compound, space group, system, method, remark, result, measured
Cs3AuCN2, Pmmm, -, HSE, -, theoretical band gap E_g 2.5 eV, -
corundum-type Rh2O3, -, -, DD-r2SCANH with spin-orbit coupling, -, energy by which the lowest direct gap exceeds the band gap with the DD-r2SCANH functional 0.19 eV, -
tetragonal potassium thallium indium telluride (K2TlInTe4), I-42m, -, GGA-PBEsol, -, volume per atom 33 Å³/atom, -
monoclinic cesium mercury iodide (Cs2Hg3I8), Cm, -, r2SCAN+rVV10, -, magnetization M 0.0 Bohr magnetons per atom, -
trigonal iron rhodium germanide (Fe3Rh2Ge), P-3m1, -, r2SCAN+rVV10, -, volume per atom 13 Å³/atom, -
NaLuS2, R-3m, -, r²SCAN, -, magnetization M 0.0 Bohr magnetons per atom, -
hexagonal Tb-Pd-In compound TbPdIn, P-62m, -, r²SCAN, -, E_form -0.9 eV/atom, -
BiSbTeS2, R3m, -, r²SCAN, -, high-frequency dielectric constant 17.14, -
orthorhombic barium lead zirconium oxide (BaPbZr2O6), Amm2, -, HSE, -, theoretical band gap E_g 5.0 eV, -
trigonal sodium strontium oxide (Na2SrO2), P-3m1, -, the Bethe-Salpeter equation (on r2SCAN's bands), -, BSE binding energy of the lowest singlet exciton 0.556 eV; energy of the first bright exciton relative to the lowest singlet exciton 0.000 meV; total oscillator strength density of the lowest-lying bright exciton 2.74 per nm³; oscillator strength of the first bright exciton along its strongest polarization direction 4.1 per nm³, -
VNiB3, Cmcm, -, r²SCAN, the magnetic order is undecided, largest atom-resolved magnetic moment 0.17 Bohr magnetons; magnetization 0.00 T; abs(P(E_F)) 0.0 %; energy advantage of parallel spin alignment over the best alternative arrangement -1 meV per magnetic atom, -
tetragonal cesium aluminum hydride (Cs2AlH5), I4mm, -, HSE, -, theoretical minimum direct band gap 2.62 eV, -
TlBC4N4, I41/a, -, r²SCAN, -, volume per atom 18 Å³/atom, -
monoclinic NaAuSb2I8, C2/m, -, r²SCAN, -, E_form -0.5 eV/atom, -
tetragonal barium copper tungsten oxide (Ba2CuWO6), I4/mmm, -, r²SCAN, -, volume per atom 13 Å³/atom, Ba2CuWO6 (I4/m): volume 13.37 Å³/atom (diffraction)
hexagonal Zr-Co-Al compound ZrCoAl, P-62m, -, r²SCAN, -, root mean square Fermi velocity 2.48 10⁵ m/s, -
cubic Tm-Pt-Al compound TmPt2Al, Fm-3m, -, r²SCAN, -, volume per atom 17 Å³/atom, -
tetragonal Mo-Re-Tc compound Mo2ReTc, P42/mmc, -, r²SCAN, -, density 13.00 g/cc; signed distance to the hull of all other phases (positive above) 46 meV atom⁻¹; atomization energy per atom 6.23 eV/atom; DOS at the Fermi level 0.94 per eV per atom, -
tetragonal calcium lanthanum nickel nitride (CaLaNi2N2), P-4m2, -, r²SCAN, the magnetic order is undecided, magnetization M 0.2 Bohr magnetons per atom, -
Hf2Ni, I4/mcm, -, GGA-PBEsol, -, resistivity of a square wire of width 8 nm at 300 K 119.6 μΩ-cm, -
KI, Fm-3m, -, HSE, -, theoretical minimum direct band gap 5.03 eV, band gap 6.0 eV (rocksalt)
cubic indium iodide (InI), Pm-3m, -, "r2SCAN+rVV10 with independent particles and HSE06's gap, where absorption reaches 1 per μm", "by direct transitions alone, 0.44 eV above the indirect gap", optical absorption edge taken at α = 1 μm⁻¹ 1.61 eV, -
marcasite FeS2, Pnnm, "temperature: 600, doping: 21", r2SCAN with spin-orbit coupling, -, "maximum n-type power factor at 600 K (τ = 10 fs) 116.2 μW/(cm K²); n-type PF_max (best axis, 600 K, τ = 10 fs) 141.6 μW/(cm K²); conductivity mass for p-type doping of 10²¹ cm⁻³ at 600 K 1.93 m0; p-type power factor maximised over carrier concentration at 600 K for a 10 fs scattering time 65.8 μW/(cm K²); doping-optimized p-type power factor along the most favorable axis at 600 K for a 10 fs scattering time 88.2 μW/(cm K²)", -
trigonal cesium lithium gallium fluoride (Cs2LiGaF6), P-3m1, -, r²SCAN, -, density 4.47 g/cc; signed distance to the hull of all other phases (positive above) -23 meV atom⁻¹; atomization energy per atom 4.19 eV/atom, -